Calculated properties

When Li$_8$Se$_3$O in No. 221 (lattice fixed to that of Li$_8$S$_3$O) is calculated with RPBE, the average electron effective mass is 0.44 m_e.
When Zn$_5$CdMg$_2$O$_8$ in No. 160 is calculated with PBEsol (remark: doubtful: the gap is so narrow that the bands may be inverted), the directionally averaged hole effective mass (harmonic mean) is 0.653 m_e.
When InBNP in No. 156 is calculated with HSEsol, the calculated E$_g$ is 0.7 eV.
When MoTi$_3$N$_2$ in No. 44 (uniaxially strained by -1.5% along [001]) is calculated with PET-OMat-S (machine-learned potential), the V/N is 12 A^3/atom.
We ran r2SCAN on Si2GeSn in Pm (+3% biaxial strain in the (010) plane) and found that its V/N is 25 A^3/atom.
Measurements on GeS0.25Se0.75 (alloy, Pnma) find a band gap of 1.27 eV (nanostructure, diffuse reflectance). When Ge$_4$SSe$_3$ in No. 6 ((001) in-plane biaxial strain of -2%) is calculated with rev-vdW-DF2, the calculated E$_g$ is 0.3 eV.
We ran PET-OMAD-S+D3(BJ) (machine-learned potential) on Cs2PbSnCl6 in P4/m (-3% uniaxial strain along [110], other dimensions held) and found that its elastic strain energy is 4.005 meV per atom and its uniaxial stress σ (positive in tension) is -1.339 GPa.
We ran PET-OMat-S (machine-learned potential) on Co$_2$Cu$_2$Pt in No. 160 and found that its elastic stiffness coefficient c$_{44}$ is 59.84 GPa, its Poisson's ratio from the Hill-averaged bulk and shear moduli is 0.311, its longitudinal sound velocity v$_l$ (polycrystalline) is 4.888 km s⁻¹, its transverse elastic wave velocity in the polycrystal is 2.559 km s⁻¹ and its elastic Debye temperature θ$_D$ is 367.1 K.